GeSiO4 (Imm2) was studied in DFT (PBEsol), where its average volume per atom equals 19.0 Å3/atom. Within DFT (PBEsol), monoclinic YSc4In3N8 (Pm) (+2% (001) biaxial strain) is found to have an average volume per atom of 12.5 Å3/atom. trigonal Cd2AsCl (P3m1) (+2% (0001) biaxial strain) was studied in DFT (PBE), where its average volume per atom equals 31.7 Å3/atom. AlTaO4 (I41/a) was studied in MACE-MPA-0 (machine-learned potential), where its average volume per atom equals 9.9 Å3/atom. As measured, AlTaO4 (C2/m) has a volume of 11.73 Å³/atom (diffraction).